First-principles data

| Formula | Symmetry | Case | Functional | Remark | Result | expt. |
|---|---|---|---|---|---|---|
| ordered Ba0.75Sr0.25 | No. 194 | - | PBE+D3 | - | mean density of states in a window of roughly ±0.2 eV centred on E_F 1.446 states/eV per atom | - |
| PtCuAl intermetallic | No. 107 | at p = 3 GPa | DFT (PBEsol) | - | mean density of states in a window of roughly ±0.2 eV centred on E_F 0.359 states/eV per atom; mean Fermi velocity ⟨v_F⟩ 8.335 10⁵ m/s | - |
| molybdenum rhenium sulfide (MoReS4) | - | nanosheet | DFT (PBEsol) | - | mean density of states in a window of roughly ±0.2 eV centred on E_F 0.497 states/eV per atom | - |
| NbC | Fm-3m | on the lattice of HfC | DFT (PBEsol) | - | mean density of states in a window of roughly ±0.2 eV centred on E_F 0.408 states/eV per atom; mean Fermi velocity ⟨v_F⟩ 7.479 10⁵ m/s | - |
| Sn2GeC | Pmm2 | - | DFT (PBEsol) | - | mean density of states in a window of roughly ±0.2 eV centred on E_F 0.310 states/eV per atom; mean Fermi velocity ⟨v_F⟩ 7.242 10⁵ m/s | - |
| Fe | Fm-3m | - | DFT (PBEsol) | doubtful | mean density of states in a window of roughly ±0.2 eV centred on E_F 1.602 states/eV per atom; mean Fermi velocity ⟨v_F⟩ 3.778 10⁵ m/s; G_Hill 196.1 GPa; modulus of elasticity (Hill average) 488.4 GPa; elastic stiffness c11 475.9 GPa; elastic stiffness c12 242.2 GPa | Fe (Im-3m): Young's modulus = 211 GPa (electrolytic iron); Fe (α, Im-3m): shear modulus = 82 GPa (293 K) |
| hafnium vanadium oxide (HfVO4) | No. 166 | - | DFT (PBEsol) | - | mean density of states in a window of roughly ±0.2 eV centred on E_F 0.488 states/eV per atom; spin polarization ratio near the Fermi energy 100 %; maximum local spin moment 1.075 μ_B | - |
| manganese cobalt boride (MnCoB2) | No. 31 | -1.2% strain applied along the [001] axis | DFT (PBE) | - | mean density of states in a window of roughly ±0.2 eV centred on E_F 0.509 states/eV per atom; spin polarization ratio near the Fermi energy -45.18 %; maximum local spin moment 1.754 μ_B; E_strain 1.479 meV/atom; uniaxial stress (+ tensile, − compressive) -4.764 GPa | - |
| AuInSTe | No. 160 | at p = 4.5 GPa | DFT (PBEsol) | doubtful: the average over energy may be far from the value at the Fermi level itself, and can even change the other way | mean density of states in a window of roughly ±0.2 eV centred on E_F 0.081 states/eV per atom | - |
| manganese cadmium tin oxide (MnCdSn2O6) | No. 146 | - | DFT (PBEsol) | doubtful | mean density of states in a window of roughly ±0.2 eV centred on E_F 0.062 states/eV per atom; spin polarization ratio near the Fermi energy 82.14 % | - |
| mercury bismuth chloride (Hg2BiCl) | No. 160 | - | PW91 | - | mean density of states in a window of roughly ±0.2 eV centred on E_F 0.201 states/eV per atom | - |
| TaMoS2Te2 | P3m1 | +2.4% biaxial strain in the (0001) plane, other dimensions held | RPBE | - | mean density of states in a window of roughly ±0.2 eV centred on E_F 0.543 states/eV per atom | - |
| Fe4CoNi intermetallic | No. 6 | - | rSCAN | - | mean density of states in a window of roughly ±0.2 eV centred on E_F 0.611 states/eV per atom; spin polarization ratio near the Fermi energy -58.18 %; maximum local spin moment 2.783 μ_B | - |
| NbN | Fm-3m | - | TPSS | - | mean density of states in a window of roughly ±0.2 eV centred on E_F 0.484 states/eV per atom | - |
| FeSe (ferrous selenide) | - | nanosheet | r2SCAN meta-GGA | doubtful | mean density of states in a window of roughly ±0.2 eV centred on E_F 0.642 states/eV per atom | - |
| VHfCN | No. 119 | - | DFT (PBEsol) | - | mean density of states in a window of roughly ±0.2 eV centred on E_F 0.437 states/eV per atom | - |
| In4N3Sb | No. 156 | - | LAK | - | mean density of states in a window of roughly ±0.2 eV centred on E_F 0.177 states/eV per atom | - |
| W2TiGeSi5 | No. 107 | - | DFT-LDA | - | mean density of states in a window of roughly ±0.2 eV centred on E_F 0.238 states/eV per atom | - |
| titanium tungsten silicide (TiWSi4) | No. 38 | +2% strain along [100], no Poisson relaxation | DFT (PBEsol) | - | mean density of states in a window of roughly ±0.2 eV centred on E_F 0.525 states/eV per atom; E_strain 4.052 meV/atom; uniaxial stress (+ tensile, − compressive) 4.726 GPa | - |
| L10 NiFe | - | - | DFT (PBE) | - | mean density of states in a window of roughly ±0.2 eV centred on E_F 0.638 states/eV per atom; mean Fermi velocity ⟨v_F⟩ 4.687 10⁵ m/s; spin polarization ratio near the Fermi energy -44.69 %; maximum local spin moment 2.635 μ_B | NiFe (alloy, Fm-3m): ordered moment = 2.6 μB (for Fe, neutron diffuse scattering) |
| lead titanium tantalum oxide (Pb2TiTaO6) | No. 123 | - | DFT-LDA | - | mean density of states in a window of roughly ±0.2 eV centred on E_F 0.280 states/eV per atom | - |
| platinum palladium silicide (PtPdSi) | No. 189 | -1% equibiaxial strain in (0001) | r2SCAN+SOC | - | mean density of states in a window of roughly ±0.2 eV centred on E_F 0.178 states/eV per atom; E_strain 2.320 meV/atom; average of the two in-plane principal stresses (tension taken as positive) -2.613 GPa | - |
| CrPbSTe | R3m | - | r2SCAN meta-GGA | not the ground state | mean density of states in a window of roughly ±0.2 eV centred on E_F 0.347 states/eV per atom; mean Fermi velocity ⟨v_F⟩ 5.269 10⁵ m/s; spin polarization ratio near the Fermi energy 31.22 %; maximum local spin moment 3.148 μ_B | - |
| Zr2InC MAX phase | No. 194 | -3% strain applied along the [0001] axis | DFT-LDA | - | mean density of states in a window of roughly ±0.2 eV centred on E_F 0.313 states/eV per atom | - |
| ordered MnSe0.5Te0.5 | No. 187 | +0.5% equibiaxial strain in (11-20) | BLYP | doubtful | mean density of states in a window of roughly ±0.2 eV centred on E_F 0.105 states/eV per atom | - |
| FeCo2Ni intermetallic | No. 123 | - | DFT-LDA | - | mean density of states in a window of roughly ±0.2 eV centred on E_F 1.054 states/eV per atom; mean Fermi velocity ⟨v_F⟩ 2.951 10⁵ m/s; spin polarization ratio near the Fermi energy -38.00 %; maximum local spin moment 2.468 μ_B | - |
| LaTiSc2O6 | P-3m1 | - | r2SCAN meta-GGA | - | mean density of states in a window of roughly ±0.2 eV centred on E_F 0.408 states/eV per atom; spin polarization ratio near the Fermi energy 99.34 %; maximum local spin moment 0.956 μ_B | - |
| TaWRh3Co3 intermetallic | No. 115 | - | DFT (PBEsol) | - | mean density of states in a window of roughly ±0.2 eV centred on E_F 0.827 states/eV per atom; spin polarization ratio near the Fermi energy 2.76 %; maximum local spin moment 0.081 μ_B | - |
| hafnium ruthenium silicide (HfRuSi) | No. 189 | - | revTPSS | - | mean density of states in a window of roughly ±0.2 eV centred on E_F 0.429 states/eV per atom | - |
| SnSi3C2Ge2 | Pm | at 5 GPa | DFT (PBEsol) | - | mean density of states in a window of roughly ±0.2 eV centred on E_F 0.231 states/eV per atom | - |
| CoNiGeSi | No. 99 | - | LAK | doubtful | mean density of states in a window of roughly ±0.2 eV centred on E_F 0.449 states/eV per atom | - |
| platinum telluride (PtTe) | No. 166 | - | SCAN | - | mean density of states in a window of roughly ±0.2 eV centred on E_F 0.448 states/eV per atom; mean Fermi velocity ⟨v_F⟩ 8.656 10⁵ m/s | - |